{"compound": "YPt2Al", "space_group": "P63/mmc", "method": "r2SCAN", "cell volume per atom [A^3/atom]": 18.6}
{"compound": "monoclinic Pb6S5 (lead sulfide)", "space_group": "#12", "method": "PET-OMat-S (machine-learned potential)", "G_H [GPa]": 16.79, "Young's modulus (Voigt–Reuss–Hill average) [GPa]": 43.76, "isotropic Poisson ratio (VRH)": 0.303, "speed of sound (longitudinal, polycrystalline) [km s⁻¹]": 2.813, "transverse elastic wave velocity in the polycrystal [km s⁻¹]": 1.495, "Debye temperature from elastic constants [K]": 163.4}
{"compound": "cubic In2Ge2S7", "space_group": "#227", "system": "pressurized to 4 GPa", "method": "PET-OMAD-S (machine-learned potential)", "cell volume per atom [A^3/atom]": 19.3}
{"compound": "orthorhombic intermetallic Mn2SnPb3", "space_group": "#42", "method": "PET-OMat-S (machine-learned potential)", "cell volume per atom [A^3/atom]": 23.1}
{"compound": "rhombohedral ordered In0.25Ga0.75S", "space_group": "#160", "system": "pressurized to 8 GPa", "method": "HSE06+D3(BJ)", "calculated E_g^dir [eV]": 2.553}
{"compound": "trigonal Sn3SeTe2", "space_group": "#156", "system": "P3m1 ordering, 33% unlike pairs", "method": "SOGGA", "calculated band gap [eV]": 0.00}
{"compound": "tetragonal Mn2GeAl", "space_group": "#123", "method": "HSE06", "density of states within about 0.2 eV of the Fermi energy [states/eV per atom]": 0.459, "spin polarization near E_F [%]": -55.13, "maximum site-projected spin moment [Bohr magnetons]": 3.215}
{"compound": "Ba3ScMn2O9", "space_group": "P-3m1", "method": "r2SCAN", "density of states within about 0.4 eV of the Fermi energy [states/eV per atom]": 0.776, "maximum site-projected spin moment [Bohr magnetons]": 2.671}
{"compound": "tetragonal Sn2Si5C", "space_group": "#82", "method": "PBEsol", "cell volume per atom [A^3/atom]": 19.7}
{"compound": "cubic NbO2 (niobium oxide)", "space_group": "#225", "method": "r2SCAN", "density of states within about 0.2 eV of the Fermi energy [states/eV per atom]": 1.195, "average band velocity magnitude at E_F [10⁵ m/s]": 1.821, "G_H [GPa]": 71.75, "Young's modulus (Voigt–Reuss–Hill average) [GPa]": 198.7, "energy difference ΔE with respect to the I41/a phase [meV per atom]": 251.4, "isotropic Poisson ratio (VRH)": 0.384, "experiment": "NbO2 (tetragonal, I41/a): shear modulus = 97.19 GPa (296 K, Hill average from single-crystal constants, ultrasonic pulse), Poisson's ratio = 0.319 (296 K, Hill average from single-crystal constants, ultrasonic pulse)"}
{"compound": "rhombohedral Ca4N2ClI", "space_group": "#166", "method": "SCAN+rVV10", "calculated band gap [eV]": 2.68}
{"compound": "Co3PtNi2", "space_group": "P2/m", "system": "+1.5% uniaxial strain along [010]", "method": "HSE06", "calculated band gap [eV]": 0.00}
{"compound": "monoclinic Ca2RhZnO6 (calcium rhodium zinc oxide)", "space_group": "#12", "system": "pressurized to 5 GPa", "method": "PET-OMat-S (machine-learned potential)", "cell volume per atom [A^3/atom]": 11.5}
{"compound": "Co3Pd", "space_group": "Pmmn", "method": "MS-PBEl", "magnetic moment [μ_B/atom]": 1.46}
{"compound": "tetragonal Ca2MoSeO8", "space_group": "#82", "method": "r2SCAN", "cell volume per atom [A^3/atom]": 12.7}
{"compound": "alpha-AgGaO2", "space_group": "#166", "system": "under uniaxial strain of +1.6% in the [0001] direction", "method": "LAK", "directionally averaged hole effective mass (harmonic mean) [m0]": 0.904, "strain-induced change in total energy [meV per atom]": 3.683, "tension-positive uniaxial stress [GPa]": 6.019}
{"compound": "cubic Rb3PoF", "space_group": "#221", "method": "HSE06", "calculated E_g^dir [eV]": 2.373, "directionally averaged hole effective mass (harmonic mean) [m0]": 0.585}
{"compound": "tetragonal HfZrTi2O8 (hafnium zirconium titanium oxide)", "space_group": "#111", "method": "TASK", "optical transition energy (median) [eV]": 7.620}
{"compound": "karelianite (V2O3)", "system": "pressurized to 3 GPa", "method": "SCAN+rVV10", "magnetic moment [μ_B/atom]": 0.80}
{"compound": "trigonal Ga4Al2PSb5", "space_group": "#156", "system": "under uniaxial strain of +2.25% in the [1-100] direction", "method": "HSE06", "calculated band gap [eV]": 0.26}
{"compound": "trigonal WTeO6", "space_group": "#147", "method": "GW (G0W0@PBE)", "calculated band gap [eV]": 2.83}
{"compound": "beta′-CuZn", "system": "-1.5% (111) biaxial strain", "method": "PBEsol", "cell volume per atom [A^3/atom]": 12.1, "experiment": "unstrained CuZn (Pm-3m): volume = 12.77 Å³/atom (diffraction)"}
{"compound": "CaBi2ZrO6", "space_group": "P-6m2", "method": "SevenNet-l3i5 (machine-learned potential)", "cell volume per atom [A^3/atom]": 16.2}
{"compound": "cubic BaSrScRuO6", "space_group": "#216", "method": "SevenNet-0 (machine-learned potential)", "remark": "not the ground state", "speed of sound (longitudinal, polycrystalline) [km s⁻¹]": 6.394, "transverse elastic wave velocity in the polycrystal [km s⁻¹]": 3.455, "Debye temperature from elastic constants [K]": 481.5}
{"compound": "VNi", "space_group": "Pm-3m", "method": "r2SCAN+rVV10", "formation energy [eV per atom]": -0.05}
{"compound": "monoclinic PdTeO3", "space_group": "#11", "system": "-1% (001) biaxial strain", "method": "GW (G0W0@r2SCAN)", "calculated E_g^dir [eV]": 1.975, "optical transition energy (median) [eV]": 6.607}
{"compound": "orthorhombic Si2C3", "space_group": "#74", "system": "+1.6% (010) biaxial strain", "method": "r2SCAN+D3(BJ)", "calculated band gap [eV]": 0.00}
{"compound": "tetragonal ordered AuCd0.5Zn0.5", "space_group": "#123", "system": "initial space group P4/mmm", "method": "MS1", "formation energy [eV per atom]": -0.23}
{"compound": "MnIr4CuCd2", "space_group": "P4/mmm", "method": "PBEsol", "remark": "doubtful: it relaxed to a cell whose proportions differ from the given one's by over 8%", "formation energy [eV per atom]": 0.26}
{"compound": "tetragonal AuBGeS4", "space_group": "#82", "method": "r2SCAN", "cell volume per atom [A^3/atom]": 19.6}
{"compound": "trigonal BaMoPO6", "space_group": "#149", "method": "MACE-MPA-0 (machine-learned potential)", "cell volume per atom [A^3/atom]": 14.2}
{"compound": "α-Mg2V2O7", "space_group": "P21/c", "system": "-1% uniaxial strain along [010]", "method": "LDA", "strain-induced change in total energy [meV per atom]": 0.525, "tension-positive uniaxial stress [GPa]": -1.408}